Computed values

TeO$_{3}$ (R-3c), +2.4% biaxial strain in the (0001) plane by MN12-SX => computed smallest direct gap 3.084 eV
BaFBr (P-6m2), on the lattice of BaFI by HSE06 => computed smallest direct gap 5.516 eV; vs measured: unstrained BaFBr (P4/nmm): optical gap = 7.6 eV (excitation spectrum threshold)
AlNbO$_{4}$ (I-4m2), +1% biaxial strain in the (001) plane by HSE06 => computed smallest direct gap 3.276 eV
CsRbCd2P2 (P4mm), -0.8% biaxial strain in the (001) plane by rev-vdW-DF2 => computed smallest direct gap 0.496 eV